First-principles data

[DFT (r2SCAN)] hexagonal close-packed Re, -1.2% biaxial strain in the (0001) plane (remark: without LO-TO splitting): highest zone-center phonon = 123 cm⁻¹
[DFT (LDA)] tetragonal YAu₂ in No. 139, on the lattice of ScAu2: density of states within about 0.2 eV of the Fermi level = 0.322 states/eV per atom, mean Fermi velocity = 6.954 10⁵ m/s
[DFT-PBE] antifluorite Na₂Se in No. 225, at 1 GPa: calculated band gap = 2.2 eV
[MACE-MPA-0 (machine-learned potential)] tetragonal ScTiN₂ in No. 129, 2 + 2 superlattice: volume = 10 Å³ per atom
[DFT (r2SCAN)] trigonal ScAgS₂ in No. 156: electron effective mass = 0.92 electron masses
[DFT-PBEsol] orthorhombic MgZnSSe in No. 25, +1.6% biaxial strain in the (010) plane: Poisson's ratio (Hill average) = 0.328, longitudinal speed of sound in a polycrystal = 4.854 km/s, transverse speed of sound in a polycrystal = 2.455 km/s, elastic Debye temperature = 288.9 K
[MACE-MPA-0 (machine-learned potential)] hexagonal Li₂CGe in No. 194: lowest optical phonon at the zone centre (negative if imaginary) = 34.52 cm⁻¹
[DFT-PBEsol] cubic YC₆ in No. 221: volume = 9 Å³ per atom
[DFT (r2SCAN)] hexagonal NbB₂: resistivity from phonons at 300 K (in the basal plane) = 9.853 μΩ cm, resistivity from phonons at 300 K (along c) = 9.770 μΩ cm, electron-phonon coupling constant λ = 0.800, electrons' mean free path at 300 K = 6.729 nm; vs expt.: resistivity = 32 μΩ cm (hexagonal), electron–phonon coupling constant = 0.36 (polycrystal, by McMillan's formula, McMillan formula from calorimetric Tc and Debye temperature)
[HSE06@PBE] rock salt BaTe in No. 225, at 1 GPa: calculated smallest direct gap = 2.506 eV
[PET-OMAD-S (machine-learned potential)] cubic AlB₃N₄ in No. 215: volume = 7 Å³ per atom
[PET-OMAD-S (machine-learned potential)] Rb3NaBr4 in Pm-3m: elastic Debye temperature = 151.8 K